Simulation summary

- BiAsO3 (P41, tetragonal): DFT-PBEsol energy of formation -1.27 eV per atom
- beta-BiNbO4: DFT-r2SCAN energy of formation -2.30 eV per atom
- Mg3Cd2N (P-3m1, trigonal): DFT-r2SCAN energy of formation -0.37 eV per atom
- BaGeAs2 (I-42d, tetragonal): r²SCAN+rVV10 energy of formation -0.72 eV per atom
- TiSi2-type RuAl2: r²SCAN+rVV10 energy of formation -0.75 eV per atom
- SrIn4I6 (P4/mnc, tetragonal): r²SCAN+rVV10 energy of formation -0.86 eV per atom
- Hg2MoO2F4 (P1, triclinic): r²SCAN+rVV10 energy of formation -1.99 eV per atom
- Pd6TlTe2 (I4mm, tetragonal): r²SCAN+rVV10 energy of formation -0.33 eV per atom
- Cs2HBr3Cl2 (R-3m): DFT-r2SCAN energy of formation -1.23 eV per atom
- FeSi2 (P4/mmm): DFT-r2SCAN energy of formation -0.21 eV per atom [experimental value: formation enthalpy = -77.8 kJ/mol (tetragonal)]
- Ti5SiSb2 (I4/mcm, tetragonal): r²SCAN+rVV10 energy of formation -0.72 eV per atom
- LiCu3Te2 (I-42d, tetragonal): DFT-r2SCAN energy of formation -0.22 eV per atom
- KNa(NO2)2 (C2/m, monoclinic): DFT-r2SCAN energy of formation -0.96 eV per atom
- Sc5Ga3 (P63/mcm, hexagonal): DFT-PBEsol energy of formation -0.55 eV per atom [experimental value: formation enthalpy = -475.2 kJ/mol (powder, 298 K, direct synthesis calorimetry)]
- Na2LiBiSb2 (P4/mmm, tetragonal): DFT-r2SCAN energy of formation -0.41 eV per atom
- KPdH2 (P4/mmm): r²SCAN+rVV10 energy of formation -0.27 eV per atom
- PaS3 (Pm-3m, cubic): r²SCAN+rVV10 energy of formation -1.07 eV per atom
- Ca2InS2Br3 (C2/m, monoclinic): DFT-r2SCAN energy of formation -1.81 eV per atom
- K4Au7Ge2 (R-3m, rhombohedral): DFT-r2SCAN energy of formation -0.37 eV per atom
- Bi2HgSe2Cl4 (C2/m, monoclinic): DFT-r2SCAN energy of formation -0.85 eV per atom
- CaMg2Sb2 (P-3m1, trigonal): DFT-r2SCAN energy of formation -0.89 eV per atom
- RbLiO (P63/mmc): DFT-r2SCAN energy of formation -1.40 eV per atom
- BaGaSiH (P3m1, trigonal): r²SCAN+rVV10 energy of formation -0.55 eV per atom
- Ba2HfO4 (Pnma): DFT-r2SCAN energy of formation -3.25 eV per atom
- CsLiPb2 (R-3m, rhombohedral): DFT-r2SCAN energy of formation -0.35 eV per atom
- Au2TlSb (Pmc21), no spin: DFT-r2SCAN energy of formation -0.07 eV per atom
- LiCo3O4 (Cmmm): r²SCAN+U energy of formation -1.39 eV per atom
- Hf6TlBi (Fm-3m, cubic): DFT-r2SCAN energy of formation -0.03 eV per atom
- Li2NiCoO4 (P2/m, monoclinic): r²SCANh energy of formation -1.71 eV per atom
- WOI3 (Immm): r²SCAN+rVV10 energy of formation -0.76 eV per atom
- Ta2Ni2Ru (I4/mmm, tetragonal): DFT-r2SCAN energy of formation -0.34 eV per atom
- Sn2(BF4)F3 (C2/c, monoclinic): DFT-r2SCAN energy of formation -2.71 eV per atom